Calculated properties

1. monoclinic strontium manganese nitride SrMnN2 (P21/c, No. 14), double counting: following, bands: r2scan, kelvin: 600: r2SCAN+DMFT at 600 K magnetic-ion contribution to the states at the poorer edge of the DMFT gap (0 if there is no gap or a wide band sets it) 0.00 %
2. tetragonal intermetallic MgMn3CoNi3 (P4/nmm, No. 129): DFT (r2SCAN) net magnetic moment μ 1.8 μB/atom
3. monoclinic platinum gallium tantalum telluride PtGaTaTe5 (C2/m, No. 12): r2SCAN+rVV10 volume 27 Å³/atom
4. monoclinic cobalt palladium zirconium oxide CoPdZrO6 (Pc, No. 7): r2SCAN+U ΔH_f -1.7 eV atom⁻¹
5. monoclinic lutetium nickelate: r2SCAN+U (remark: not an altermagnet) spin polarisation of the current along its most favourable direction 0.00 %, max. AM spin splitting 0.00 eV, mean altermagnetic spin-splitting energy ⟨ΔE⟩ 0.000 eV
6. marcasite-type NiSe2 (Pnnm): r2SCAN+rVV10 ΔH_f -0.3 eV atom⁻¹ [measured: NiSe2 (Pa-3): formation enthalpy = -109 kJ/mol, or -0.376 eV per atom (give or take 0.044, at 298 K)]
7. orthorhombic intermetallic Ni3Cu13 (Amm2, No. 38): DFT (r2SCAN) ΔH_f 0.0 eV atom⁻¹
8. Si3BN5 (P3): DFT (r2SCAN) ΔH_f -1.2 eV atom⁻¹
9. As2TeSe2 (R-3m), start: HSE06: G0W0 from HSE06 with spin-orbit coupling energy margin of the topological classification (G0W0) 1.05 eV, signed inversion gap at the G0W0 level (negative when bands are inverted) -1.05 eV, lasting inversion energy from one-shot GW -1.05 eV
10. orthorhombic platinum aluminum silicide Pt2Al3Si (Cmc21, No. 36), (210) surface plane: DFT (r2SCAN) E_surf 1.4 J m⁻²
11. orthorhombic zinc oxide Zn3O (Pmc21, No. 26): DFT (r2SCAN) volume 13 Å³/atom
12. orthorhombic OsSb2O7 (Pnna, No. 52): r2SCAN+rVV10 largest atomic magnetic moment 0.77 Bohr magnetons, μ_0M 0.00 T, unsigned degree of spin polarisation at E_F 0.00 %, energy change from FM to the most stable non-FM ordering -90 meV per magnetic atom
13. Pt2SeO5 (P3m1): r2SCAN+rVV10 mass density 8.26 g/cm3, energy relative to competing phases 238 meV/atom, atomization energy per atom 4.10 eV atom⁻¹, total DOS at the Fermi energy 0.18 per eV per atom
14. tetragonal intermetallic CaCr2Bi2 (I4/mmm, No. 139): DFT (r2SCAN) largest atomic magnetic moment 3.53 Bohr magnetons, μ_0M 0.03 T, unsigned degree of spin polarisation at E_F 45 %, energy change from FM to the most stable non-FM ordering -290 meV per magnetic atom
15. orthorhombic Nb3CrMn2AlSi2 (Amm2, No. 38): DFT (r2SCAN) mass density 6.41 g/cm3, energy relative to competing phases 89 meV/atom, atomization energy per atom 5.10 eV atom⁻¹, total DOS at the Fermi energy 0.38 per eV per atom
16. Au2Al3Si5 (P2/c): DFT (r2SCAN) ΔH_f -0.2 eV atom⁻¹
17. cubic cadmium manganese oxide CdMn3O4 (P-43m, No. 215): r2SCAN+U bulk elastic modulus 115 GPa
18. tetragonal zinc scandium sulfide ZnSc2S4 (P4/mmm, No. 123): DFT (r2SCAN) net magnetic moment μ 0.0 μB/atom
19. orthorhombic manganese iron titanium nitride Mn3FeTiN4 (Cmm2, No. 35), (021) surface plane: DFT (r2SCAN) (remark: perhaps lowered by a distortion) E_surf 1.0 J m⁻²
20. tetragonal copper oxide Cu4O3 (I41/amd, No. 141): DFT (r2SCAN) bulk elastic modulus 140 GPa
21. orthorhombic CoPd5SiB (Pmc21, No. 26): DFT (r2SCAN) (remark: the magnetic order is undecided) largest atomic magnetic moment 1.81 Bohr magnetons, μ_0M 0.00 T, unsigned degree of spin polarisation at E_F 0.00 %, energy change from FM to the most stable non-FM ordering -3 meV per magnetic atom
22. monoclinic Y2NiSiO6 (C2/c, No. 15): r2SCAN+U ΔH_f -3.1 eV atom⁻¹
23. hexagonal manganese aluminum carbide Mn2AlC (P63/mmc, No. 194), (10-11) surface plane: DFT (r2SCAN) E_surf 1.8 J m⁻²
24. rhombohedral CuFe(BO3)2 (R-3, No. 148): r2SCANh net magnetic moment μ 0.3 μB/atom
25. Fe2Ni (I4/mmm): DFT (PBEsol) volume 11 Å³/atom
26. YMgRh2IrZn (P3m1): DFT (r2SCAN) bulk elastic modulus 145 GPa
27. tetragonal potassium thallium bismuth fluoride K2TlBi2F10 (P4/m, No. 83), start: HSE06: derived from G0W0 from HSE06 G0W0 correction to the HSE06 band gap 2.18 eV
28. monoclinic ScSbSe2 (P21/m, No. 11): PET-MAD, harmonic, on a structure that the potential relaxed and DFT didn't lowest zone-center optical phonon frequency (MLIP, imaginary shown as negative) 28 cm⁻¹, maximum phonon frequency at Γ from a machine-learned interatomic potential (no NAC) 287 cm⁻¹, minimum phonon frequency over cell-doubling q-points with a machine-learned interatomic potential (negative values denote imaginary frequencies) 17 cm⁻¹, largest imaginary phonon frequency from a machine-learning potential (given as negative, 0 if none) 0 cm⁻¹, highest phonon wavenumber calculated with a machine-learning force field 287 cm⁻¹, MLIP-predicted mean phonon wavenumber 143 cm⁻¹
29. Ca2In (R-3m), no spin: DFT (r2SCAN) ΔH_f -0.4 eV atom⁻¹
30. cubic Fe4AlGeO8 (P213, No. 198): DFT (r2SCAN) G 80 GPa, Young modulus 211 GPa
31. orthorhombic yttrium monocarbide (Cmc21, No. 36): r2SCAN+rVV10 ΔH_f -0.4 eV atom⁻¹
32. rhombohedral Cs3RbCaCr3Br6Cl6 (R-3, No. 148): r2SCAN+rVV10 bulk elastic modulus 33 GPa